Computed values

When Bi2TiAlO6 in #225 (at 3 gigapascals) is calculated with PET-OMat-S (machine-learned potential), the volume is 12 Å³ per atom.
We ran DFT-PBEsol on ErNbMo4 in F-43m and found that its volume is 18 Å³ per atom.
We ran DFT-r2SCAN on Cu6SeS5 in #8 ((010) in-plane biaxial strain of -0.8%) and found that its volume is 17 Å³ per atom.
We ran DFT-PBEsol on zinc-blende ZnSe (under uniaxial strain of -1% in the [111] direction) and found that its volume is 22 Å³ per atom. Experiment gives unstrained ZnSe (F-43m) a volume of 22.55 Å³/atom (diffraction).
We ran DFT-r2SCAN on ZrSiS in #129 ((110) in-plane biaxial strain of +1.6%) and found that its volume is 18 Å³ per atom. In the lab, unstrained ZrSiS (P4/nmm) shows a volume of 16.86 Å³/atom (diffraction).
We ran DFT-PBE on ordered W0.5Mo1.5N in #44 ((100) in-plane biaxial strain of +0.8%) and found that its volume is 12 Å³ per atom.
We ran GFN1-xTB (tight binding) on ordered Si0.5Ge0.5 in #51 (at 1.5 gigapascals) and found that its volume is 23 Å³ per atom.
When FeS in #190 is calculated with rev-vdW-DF2, the volume is 13 Å³ per atom. When FeS (P63/mmc) is measured, the volume is 14.81 Å³/atom (diffraction).
When W4Mo2Ir3Ag3 in Pm (-2% biaxial strain in the (001) plane) is calculated with DFT-r2SCAN, the volume is 15 Å³ per atom.
We ran optB88-vdW on ordered Zr0.5Ti0.5Si in #47 (at 8 gigapascals) and found that its volume is 16 Å³ per atom.
When Hf3SiNb2N6 in #164 is calculated with TPSS, the volume is 11 Å³ per atom.
When Ni2NCl in #77 is calculated with SevenNet-l3i5 (machine-learned potential), the volume is 14 Å³ per atom.